Calculated properties

When Ga2O3 (space group C2/c) is calculated with r²SCAN, the mean atomic volume is 10 Å³ per atom. Measurements on Ga2O3 (C2/m) find a volume of 10.44 Å³/atom (273 K, diffraction).
We ran r²SCAN on ReO3-type calcium hexafluorozirconate and found that its mean atomic volume is 19 Å³ per atom.